DFT results

## Nb2SbO7F (Cmmm)
HSE06 results
cell volume per atom: 11.9 Å^3/atom

## ordered CoGa₀.₈Al₀.₂ (#123), uniaxial strain ∥ [110]: +1.5%, transverse dimensions constant
HSE12s+SOC results
computed Eg: 0.00 eV

## HgPtBa₂N (#123)
r²SCAN+SOC results
formation energy per atom: -0.68 eV/atom

## HgSnS₂ (#156)
PET-OMat-S (machine-learned potential) results
cell volume per atom: 30.8 Å^3/atom

## U3Sb4 (I-43d)
PET-OMat-S+D3(BJ) (machine-learned potential) results
cell volume per atom: 25.7 Å^3/atom
experiment: volume = 26.87 Å³/atom (diffraction)

## SnCd₂Pb₂S₅ (#107), biaxially strained by +0.5% in the (110) plane
PET-OMAD-S (machine-learned potential) results
cell volume per atom: 23.3 Å^3/atom

## Lu2O2Cl5 (Cmmm)
TASK results
DOS within ~0.2 eV of EF: 1.506 states/eV per atom

## Nb2Mo5 (C2/m), +3% biaxial strain in the (001) plane, other dimensions held
HISS results
DOS within ~0.2 eV of EF: 0.407 states/eV per atom
strain energy per atom: 53.08 meV atom⁻¹
avg. in-plane stress (+ = tension): 16.50 GPa

## Ba2ZrPbO6 (C2/m)
r²SCAN results
average Ba-site bond length (8 nearest neighbors): 2.927 Å

## AlAsS₂ (#13)
SCAN results
DOS within ~0.2 eV of EF: 0.156 states/eV per atom

## FeIr6Cu (P4/mmm)
r²SCAN results
magnetic moment: 0.58 μB/atom

## Sn₂TiGa₃N₂ (#156)
PBEsol results
computed Eg: 0.00 eV